Crystal & Symmetry & System & Theory & Remark & Result & observed \\
\hline
Ba2ZrTiO6 & P4/mmm & +2% [001] uniaxial strain & PBEsol & - & volume 13.7 Å³/atom & - \\
Fe2O3 & R-3c & -1% uniaxial strain along [11-20] & CHGNet 0.3.0 (machine-learned potential) & - & volume 10.6 Å³/atom & unstrained Fe2O3 (R-3c): volume 10.09 Å³/atom (diffraction) \\
GdCuSb2 & P4/nmm & (100) in-plane biaxial strain of -0.5% & PBE & - & density of states within about 0.2 eV of the Fermi level 0.371 states/eV per atom; spin polarisation near the Fermi level -14.90 %; largest spin moment on one atom 6.743 μB; energy relative to the unstrained cell 0.459 meV/atom; mean in-plane stress, positive in tension -0.536 GPa & - \\
TaIrO4 & Cmmm & - & r2SCAN & - & lowest optical phonon at the zone centre (negative if imaginary) -34.28 cm⁻¹ & - \\
YInO3 & R32 & - & PBEsol & - & elastic constant C33 194.2 GPa; elastic constant C44 60.31 GPa; Poisson's ratio (Hill average) 0.331; longitudinal speed of sound in a polycrystal 6.201 km/s; transverse speed of sound in a polycrystal 3.117 km/s; elastic Debye temperature 435.9 K & - \\
SnTiO3 & Amm2 & at 5 GPa & PBE & - & mean electron effective mass 0.91 m_e & - \\
LaB6 & Pm-3m & fixed YB6 cell & PBE & - & computed band gap 0.00 eV & - \\
hexagonal close-packed Mg & - & +2.25% [11-20] uniaxial strain & LAK & - & computed band gap 0.00 eV & unstrained Mg (P63/mmc): band gap 0 eV (a metal, no gap) \\
CrCdSTe & P3m1 & - & LAK & - & density of states within about 0.2 eV of the Fermi level 0.378 states/eV per atom; mean Fermi velocity 3.652 10⁵ m/s; spin polarisation near the Fermi level 38.93 %; largest spin moment on one atom 3.541 μB & - \\
InS & - & 2D slab & LDA & - & electron affinity 4.63 eV & - \\
CsCl-type MgPd & Pm-3m & uniaxial strain ∥ [001]: +3%, transverse dimensions constant & r2SCAN & doubtful & mean Fermi velocity 6.510 10⁵ m/s; energy relative to the unstrained cell 3.002 meV/atom & - \\
TiMo2ReS8 & Pmm2 & - & PBE+D3(BJ) & - & density of states within about 0.4 eV of the Fermi level 0.442 states/eV per atom & - \\
VSe & Cmcm & at 4 GPa & PBEsol & - & volume 16.0 Å³/atom & VSe (P63/mmc) at ambient pressure: volume 16.59 Å³/atom (diffraction) \\
TiO2 & Fd-3m & (001) in-plane biaxial strain of +0.75% & LDA & without LO-TO splitting & highest zone-center phonon frequency 1006 cm-1 & unstrained TiO2 (rutile, P42/mnm): highest zone-centre phonon 24.78 THz, or 826.6 cm⁻¹ (B2g mode, Raman scattering) \\
ordered Hg0.8Zn0.2S & R3m & - & PBE & - & volume 25.5 Å³/atom & - \\
AuO2F6 & P-1 & -3% [100] uniaxial strain & r²SCAN+D3(BJ) & - & computed band gap 0.00 eV & - \\